Computed values

compound  space group  case  experimental value  theory  remark  result
Tc2BiLaO10  P1  gap: HSE06, wavelength: 589, thickness: 500  -  r2SCAN with spin-orbit coupling, by independent particles and with the shift to HSE06's gap, at 589 nm  -  SOC-included sub-direct-gap refractive index at 589 nm 2.32; birefringence at 589 nm (if below the direct band gap, with SOC) 0.055
Ni2B(211)  I4/mcm  spin polarisation off  -  r²SCAN  -  work function Φ 5.23 eV
B1 HfC  -  -  density = 12.67 g/cm³ (NaCl type, X-ray density), cohesive energy = 1510 kJ/mol (B1)  r²SCAN  -  mass density 12.66 g/cm^3; decomposition energy (negative if stable) -79 meV/atom; cohesive energy per atom 8.07 eV per atom; total DOS at the Fermi energy 0.12 per eV per atom
eta-AuSn4  Ccce  -  -  GGA-PBEsol  -  net magnetization 0.00 μB per atom
CdIr2O4  Fd-3m  -  -  r²SCAN  -  net magnetization 0.00 μB per atom
AlZn2CuTe4  I-4  -  -  r2SCAN+rVV10  -  mass density 5.50 g/cm^3; decomposition energy (negative if stable) 1 meV/atom; cohesive energy per atom 3.11 eV per atom
TiTeSe  P3m1  -  -  r2SCAN+rVV10  -  formation energy from the elements -1.08 eV per atom
AlGaGeSiAs2  P3m1  -  -  an optimally tuned hybrid (PBE-based)  -  SR exact-exchange weight from optimal tuning 25.5 %; ⟨r²⟩ − ⟨r⟩² of the Wannier function used for tuning 3.75 Å²
Y4Ba3O9  R3  -  -  GGA-PBEsol  -  B0 112 GPa
MgAlBiTe  R3m  -  -  G₀W₀@r2SCAN, with spin-orbit coupling where it matters, averaged at 300 K, over all directions  -  average effective mass of holes in one-shot GW 0.13 m₀
CaMg2  Fd-3m  -  -  r²SCAN  -  minimum over directions of the r2SCAN phonon-limited resistivity ρ at 300 K 9.31 μΩ cm; resistivity anisotropy ρ_max/ρ_min (r2SCAN) 1.00; r2SCAN electron-phonon resistivity at 77 K in the Ziman approximation 1.31 μΩ cm; phonon-limited (1/ρ)(dρ/dT) at T = 300 K from r2SCAN 0.367 % per K; electron transport lifetime τtr at 300 K (Drude model, r2SCAN) 18.8 fs; unscreened plasma frequency ωp from the r²SCAN functional 5.28 eV
V2O5  C2  -  V2O5 (layered V2O5 (PDF 41-1426), Pmmn): highest zone-centre phonon = 996 cm⁻¹ (powder, operando Raman spectroscopy)  r2SCAN+rVV10  without LO-TO splitting  highest Γ-point phonon frequency 1047 cm-1